TPSSh gives Ba₂MgS₂I₂ [I4/mmm] a computed lowest direct bandgap of 3.432 eV.
DD-RSH-CAM predicts that SrBiPO₆ [P312] has a computed lowest direct bandgap of 4.529 eV.
DD-PBE0 gives 15R-SiC [R3m] (+1.6% biaxial strain parallel to (11-20)) a computed lowest direct bandgap of 4.187 eV. Measurements on unstrained SiC (cubic, F-43m) find a smallest direct gap of 6.0 eV (300 K).
HSE12s gives AlGaSe5 [I-4] (at 1 GPa) a computed lowest direct bandgap of 2.509 eV.
r²SCAN-L gives GePtO₄ [P2/m] a computed lowest direct bandgap of 0.687 eV.
r²SCAN+D3(BJ) gives CuAlGaS3Br [Cm] (+4.5% shear strain between [001] and [010]) a computed lowest direct bandgap of 1.504 eV.
HSE06 hybrid DFT gives MgAs₂ [I4₁22] a computed lowest direct bandgap of 1.504 eV and a directionally averaged hole effective mass (harmonic mean) of 0.328 m₀.
DD-RSH-CAM predicts that Bi₄SOSe₂Cl₄ [Cm] (uniaxially strained by +1.5% along [001]) has a computed lowest direct bandgap of 2.561 eV.
DFT (PBEsol) predicts that Cd5STe4 [R3m] has a computed lowest direct bandgap of 0.262 eV.
SCAN0 predicts that Mg3ZnO4 [C2/m] (-0.8% biaxial strain in the (010) plane) has a computed lowest direct bandgap of 6.917 eV.
HSE06 hybrid DFT gives GaAl₂Sb₃ [I-4m2] (1.5 GPa) a computed lowest direct bandgap of 1.458 eV.
evGW0@PBEsol gives SbF₃ [Cmcm] a computed lowest direct bandgap of 6.354 eV.
r²SCAN+D3(BJ) gives InSbS₃ [Cmc2₁] a computed lowest direct bandgap of 1.407 eV.
r²SCAN0 gives RbTaF₆ [Fm-3m] a computed lowest direct bandgap of 9.929 eV.
DD-RSH-CAM gives La₄Ti₃O₁₂ [R-3] a computed lowest direct bandgap of 5.647 eV. In experiments on it, the optical gap is 3.9 eV (at an unstated temperature, from a diffuse-reflectance Tauc plot, on a powder).
HSE06 hybrid DFT predicts that CaPtAs₂O₈ [C2/m] (+2% biaxial strain parallel to (001)) has a computed lowest direct bandgap of 3.401 eV, a strain energy Es of 4.638 meV atom⁻¹ and a ⟨σ∥⟩ (tension positive) of 2.842 GPa.